NaNO2 (Imm2, #44), pressurized to 5 GPa by DFT (PBEsol) -> mean atomic volume 11.5 A^3/atom; vs observed: NaNO2 (Imm2) at ambient pressure: volume 13.83 Å³/atom (diffraction)
In2NP (R3m, #160) by DFT (r2SCAN) -> mean atomic volume 20.3 A^3/atom